Crystal	Symmetry	System	Method	Result	experiment
Sr2N2Cl	C2/c	-1% biaxial strain in the (001) plane	MACE-MPA-0 (machine-learned potential)	lowest optical-branch frequency at the BZ center (negative for an imaginary mode) 77.70 cm⁻¹	-
Au2AgCu2Sn	P-4m2	-	BEEF-vdW	electronic DOS in a window of about ±0.2 eV centered on the Fermi energy 0.391 states/eV per atom	-
tetragonal PdNiSn4	P4/mmm, No. 123	-	DFT (PBEsol)	electronic DOS in a window of about ±0.4 eV centered on the Fermi energy 0.408 states/eV per atom	-
anatase (titanium dioxide)	-	+1% biaxial strain in the (100) plane	GFN1-xTB (tight binding)	volume 10.3 A^3/atom	unstrained TiO2 (I41/amd): volume = 11.35 Å³/atom (298 K, diffraction)